DFT results

With PBE0, we obtain for Sr3Nb2O8 (space group No. 166) a computed direct band gap of 6.641 eV.
With WC, we obtain for a freestanding sheet of B2PN (-3% biaxial strain in its plane) a computed direct band gap of 1.442 eV.
As measured, SnO2 (P42/mnm) has a band gap of 3.6 eV (300 K, optical). Calculations on rutile SnO2 (space group P42/mnm) with LAK yield a computed direct band gap of 2.133 eV.
Calculations on a sheet of Ga6TeSe2S3 (+1.6% uniaxial strain along a shortest lattice vector) with HSE06@PBE yield a computed direct band gap of 2.607 eV.